Computed values

Calculations on La$_{3}$CuO$_{6}$ [P2/m, monoclinic] with DD-r2SCANH yield a calculated band gap of 2.74 eV. With DFT-LDA, we obtain for ZrTi3S8 [R-3m] (at 6 GPa) a calculated band gap of 0.00 eV. With r2SCAN+D3(BJ), we obtain for inverse spinel cadmium stannate [Imma, orthorhombic] a calculated band gap of 0.83 eV. Calculations on P2SSe2 [C2/m] (on the lattice of As2SSe2) with HSE06+D3(BJ) yield a calculated band gap of 0.51 eV. With r2SCAN meta-GGA, we obtain for MgGa2GeN4 [Pm] a calculated band gap of 1.99 eV. With HSE06+D3(BJ), we obtain for 1T-vanadium diselenide [P$\bar{3}$m1, trigonal] (+1.5% shear strain between [1-100] and [11-20]) (remark: doubtful: the cell isn't fully relaxed) a calculated band gap of 0.00 eV. With B3PW91, we obtain for MgAg$_{2}$GeS$_{4}$ [I$\bar{4}$2m, tetragonal] a calculated band gap of 2.32 eV. Calculations on LiBaAs [P6$_{3}$/mmc, hexagonal] with HSE03 yield a calculated band gap of 1.39 eV. In the lab, unstrained MgSnN2 (alloy, Fm-3m) shows a band gap of 2.3 eV. With GLLB-SC, we obtain for magnesium tin nitride (MgSnN$_{2}$) [I$\bar{4}$2d, tetragonal] (+2% uniaxial strain along [100], other dimensions held) a calculated band gap of 2.32 eV. Calculations on Y2B3C [Imm2] with HSE06 hybrid DFT yield a calculated band gap of 0.00 eV. With evGW0@r2SCAN, we obtain for BSi$_{2}$As [I$\bar{4}$2d, tetragonal] (+1.5% biaxial strain in the (001) plane) a calculated band gap of 0.64 eV. Calculations on ZrTe [P-6m2] with DFT (PBEsol) yield a calculated band gap of 0.00 eV.